DFT results

| Crystal | Symmetry | Case | observed | Method | Remark | Result |
|---|---|---|---|---|---|---|
| AlSiP | P3m1, #156 | Ga dopant on an Al site (Ga_Al) (next to 3 P and 1 Si), 1 in 18 | - | HSE | - | computed widest gap near the Fermi level 1.795 eV; computed gap between filled and empty levels 1.795 eV |
| rubidium lithium tin chloride (RbLiSnCl6) | P312, #149 | (11-20) surface, 6.5 Å film | - | r²SCAN | - | surface energy 0.09 J/m2 |
| Co5Cu2 intermetallic | C2/m, #12 | - | - | r²SCAN | - | formation energy 0.07 eV/atom |
| Ba8Sr2Ca intermetallic | P-1, #2 | neutral missing Sr atom (v_Sr), 33-atom cell, from the pure elements | - | AM05 | doubtful: it includes the strain energy of another functional's geometry | formation energy 2.53 eV |
| iron arsenide (Fe3As) | Pm-3m, #221 | (111) surface, 8.3 Å film | - | r²SCAN+rVV10 | doubtful | work function 4.59 eV |
| scheelite-type calcium molybdate(101) surface | I41/a, #88 | 9.5 Å film | bulk CaMoO4 (I41/a): band gap = 3.87 eV (powder, optical band gap) | HSE | - | computed smallest direct gap 5.389 eV |
| Rb2Te5 | C2/m | neutral Rb vacancy, 28-atom cell, Rb-rich | - | PET-OMAD-S (machine-learned potential) | - | formation energy 2.41 eV |
| YInI6 | C2 | - | - | rVV10 | - | bulk modulus 14 GPa |
| Cu3Nb2O8 | P-1 | Ti substituting for Nb, 1 in 4 | - | r²SCAN | not the ground state | net spin moment of the cell 5 μB; largest spin moment on one atom 0.672 μB |
| Cs4Au2AsBi | Amm2, #38 | Sn dopant on a Bi site (Sn_Bi), 1 in 4 | - | r²SCAN | doubtful | computed widest gap near the Fermi level 0.558 eV |
| AgAl3 intermetallic | Pmmn, #59 | (010) surface, 8.0 Å film | - | GGA-PBEsol | - | work function 4.41 eV |
| tantalum molybdenum nitride (Ta3MoN4) | P2/m, #10 | - | - | HISS | - | computed band gap 0.00 eV |
| rubidium scandium mercury bromide (RbScHgBr6) | P312, #149 | - | - | r²SCAN | doubtful | hole mass (harmonic mean over directions) 3.345 m_e |
| Sc3RuAg2 intermetallic | P4/mmm, #123 | - | - | r²SCAN | - | lattice constant a 3.277 Å; lattice constant c 10.42 Å; density 6.702 g/cm³; mean distance to the nearest neighbour 2.862 Å; shortest distance between two atoms 2.772 Å |
| TaAu5 intermetallic | - | film, in (10-10) orientation,, about 13 Å thick ({11-20} on the underlying hexagonal axes), with Pd for the outermost Au | - | GGA-PBEsol | - | density of states within about 0.2 eV of the Fermi level 0.511 states/eV per atom |
| barium zinc germanide (Ba3Zn4Ge2) | C2/m, #12 | - | - | HSEsol+SOC | - | density of states within about 0.4 eV of the Fermi level 0.463 states/eV per atom |
| yttrium antimonide (Y2Sb) | Pnma, #62 | (110) surface, 7.6 Å film | - | r²SCAN | - | mean distance to the nearest neighbour 3.079 Å; distance between the film's outermost nuclei 6.721 Å; shortest distance between two atoms 3.035 Å |
| Tl2CO3 | C2/m | (001) surface, 6.4 Å film | - | LDA | doubtful: it includes the strain energy of another functional's geometry | surface energy 0.19 J/m2 |
| potassium copper vanadium sulfide (K2CuVS4) | Fddd, #70 | - | - | HSE | doubtful: it includes the strain energy of another functional's geometry | formation energy -1.14 eV/atom |
| tantalum tungsten molybdenum phosphide (TaWMo2P4) | P3m1, #156 | - | - | r²SCAN | - | density of states within about 0.4 eV of the Fermi level 0.393 states/eV per atom |
| beta1-trinickel silicide | - | Pd dopant on a Ni site (Pd_Ni), 1 in 24 | - | SOGGA | doubtful: it includes the strain energy of another functional's geometry | substitution energy 0.43 eV |
| calcium cobalt fluoride (CaCoF4) | I41/a, #88 | (001) surface, 5.5 Å film | - | HSE | - | magnetic moment 0.50 μB/atom |
| IrZnGa4 | I4/mcm | neutral Ir vacancy, 24-atom cell, from the pure elements | - | TM | doubtful: it includes the strain energy of another functional's geometry | formation energy 2.20 eV |
| Li5Tl2 | R-3m | Cd substituting for Tl, 1 in 8 | - | r²SCAN | - | density of states within about 0.4 eV of the Fermi level 0.334 states/eV per atom |
| Pb4CdS5 | Immm | (100) surface, 4.1 Å film | - | rev-vdW-DF2 | doubtful: it includes the strain energy of another functional's geometry | surface energy 0.36 J/m2 |
| NiCl2 (nickel chloride) | P63mc, #186 | two-dimensional crystal, 1 layer | bulk NiCl2 (R-3m): band gap = 4.7 eV | MS2 | - | computed band gap 2.36 eV |
| NpAs2 | P4/nmm | - | ordered moment = 1.45 μB (ZrSiS type, for Np) | HSE | - | density of states within about 0.2 eV of the Fermi level 0.290 states/eV per atom; spin polarisation near the Fermi level 19.54 %; largest spin moment on one atom 2.981 μB |
| Ta5Nb4 | Fmmm | - | - | HSE | - | formation energy -0.01 eV/atom |
| CsRbH2BrCl3 | C2 | - | - | SCAN+rVV10 | - | formation energy -1.45 eV/atom |
| MoRh8 | I4/mmm | - | - | r²SCAN-L | doubtful: it includes the strain energy of another functional's geometry | formation energy -0.12 eV/atom |
| CsSnSe3 | P-1 | (100) surface, 5.9 Å film | - | r²SCAN | - | computed band gap 1.85 eV |
| MnFeSi2 | Fm-3m | Cu substituting for Mn, 1 in 8 | - | r²SCAN-L | - | density of states within about 0.4 eV of the Fermi level 0.615 states/eV per atom |